Calculations on thiospinel CuIr2S4 with HSE06 yield a calculated VBM–CBM gap of 0.0 eV. Experimentally, CuIr2S4 (triclinic charge-ordered low-temperature phase, P-1) has a band gap of 0.15 eV (single crystal, infrared reflectance).
Calculations on Fr2AmO4 (No. 139) with HSE06 yield a calculated direct band gap of 1.79 eV.
With r2SCAN, we obtain for Ag3Au3Zn10 (No. 189) an Ag 4d orbital occupancy per atom of 9.9, a centroid of the occupied Ag 4d PDOS (EF = 0) of -5.51 eV, an Au 5d orbital occupancy per atom of 9.8, a centroid of the occupied Au 5d PDOS (EF = 0) of -5.25 eV, a Zn 3d orbital occupancy per atom of 10 and a centroid of the occupied Zn 3d PDOS (EF = 0) of -7.72 eV.
With r2SCAN, we obtain for MnFe2Rh (No. 119) a Mn 3d partial density of states at the Fermi level per eV per Mn atom of 0.50, a Fe 3d partial density of states at the Fermi level per eV per Fe atom of 1.19 and a Rh 4d partial density of states at the Fermi level per eV per Rh atom of 0.39.
With r2SCAN, we obtain for PtAl6Ge2 (P-62m) a B0 of 94 GPa.
With r2SCAN+rVV10, we obtain for CsLiLa2Te4 (Cmcm) a cell volume per atom of 37 A^3/atom.
With r2SCAN, we obtain for Sc6SiP2Te3 (No. 12) an intraband plasma frequency of 3.38 eV, a Fermi-surface rms average of vF of 5.23 ×10⁵ m/s, a ρ·λ of 23.3 ×10⁻¹⁶ Ω m², a minimum plasma frequency of 2.21 eV, a Drude plasma energy (maximum over directions) of 3.93 eV and a ρλ product along the best axis of 17.1 ×10⁻¹⁶ Ω m².
Calculations on Sr2Pd3AuZn4 (No. 115) with r2SCAN yield a modulus of rigidity of 18.0 GPa, a Young's modulus of 50.1 GPa, a Poisson's ratio (μ) of 0.39, a density ρ of 7.88 g/cm^3, a bulk modulus of 77.7 GPa and a universal anisotropy index (5G_V/GR + KV/KR − 6) of 2.1.
Calculations on Gd3Mg3TlIn2 (No. 189) with r2SCAN yield a Tl 6p orbital occupancy per atom of 3.3, a centroid of the occupied Tl 6p PDOS (EF = 0) of -2.16 eV, an In 5s orbital occupancy per atom of 1.3, a centroid of the occupied In 5s PDOS (EF = 0) of -5.80 eV, an In 5p orbital occupancy per atom of 2.9 and a centroid of the occupied In 5p PDOS (EF = 0) of -1.70 eV.
With r2SCAN+rVV10, we obtain for NaPb2BiCl8 (No. 10) a calculated VBM–CBM gap of 3.4 eV.
Calculations on Cs2U(PO4)2 (P-3m1) with r2SCAN+U yield a site-projected magnetic moment of U of 1.69 μ_B.
With r2SCAN, we obtain for La2Ru (Pnma) a wavelength of the reflectance dip of 580 nm and a dip reflectance of 52 %.
With r2SCAN, we obtain for Ni5AlSb (No. 123) a reflectance (λ = 450 nm) of 54 %, a reflectance (λ = 550 nm) of 65 %, a reflectance (λ = 633 nm) of 68 % and a reflectance (λ = 650 nm) of 69 %.
With r2SCAN, we obtain for YbAuCd (No. 62) a wavelength of the reflectance dip of 550 nm and a dip reflectance of 58 %.
With r2SCAN, we obtain for Sc4Co (I4/m) a formation energy of -0.1 eV per atom.
With r2SCAN, we obtain for Ca2Rh2In3Sn (Cm) a B0 of 73 GPa.
With r2SCAN, we obtain for Nb2VAuN (No. 123) a wavelength of the reflectance dip of 700 nm and a dip reflectance of 52 %.
Calculations on Ni3IrB2 (C2/m) with r2SCAN (remark: metallic, and in good metals electrons carry most of the heat) yield a K/G of 3.43, a longitudinal elastic wave velocity (vl) of 5.54 km/s, a transverse speed of sound of 2.54 km/s, a Debye-averaged speed of sound of 2.86 km/s, a Debye temperature TD of 395 K and a minimum lattice thermal conductivity of 1.3 W/(m·K).
With r2SCAN+rVV10, we obtain for Ce3SiCl3 (No. 221) a net spin moment of 0.0 μ_B/atom.
With r2SCAN, we obtain for Ba2LaReO6 (No. 225) a g(EF) of 0.42 per eV per atom.
With r2SCAN, we obtain for BaSr3Al8 (P3m1) a small-sphere absorption in water over the 400–700 nm range of 17 μm²/μm³ and a small-sphere absorption in water over the 700–1350 nm range of 5.2 μm²/μm³.
Calculations on NbNiCuAl (No. 216) with r2SCAN yield a Nb 4d orbital occupancy per atom of 4.5, a centroid of the occupied Nb 4d PDOS (EF = 0) of -3.24 eV, a Ni 3d orbital occupancy per atom of 8.8, a centroid of the occupied Ni 3d PDOS (EF = 0) of -2.59 eV, a Cu 3d orbital occupancy per atom of 9.6 and a centroid of the occupied Cu 3d PDOS (EF = 0) of -4.12 eV.
With r2SCAN, we obtain for VCr2B2 (No. 127) an ε2 at 0.5 eV excluding the intraband (Drude) term of 64, an ε2 at 0.75 eV excluding the intraband (Drude) term of 42, an ε2 at 1 eV excluding the intraband (Drude) term of 36, an ε2 at 1.25 eV excluding the intraband (Drude) term of 30, an ε2 at 1.5 eV excluding the intraband (Drude) term of 27 and an ε2 at 2 eV excluding the intraband (Drude) term of 27.
Calculations on TaVRu2Sb2 (No. 6) with r2SCAN yield a hole mass 12° off the c-axis of 0.75 m₀, an effective hole mass along a direction tilted 12° from the normal to the b–c plane of 0.77 m₀ and a mh* along b of 0.80 m₀.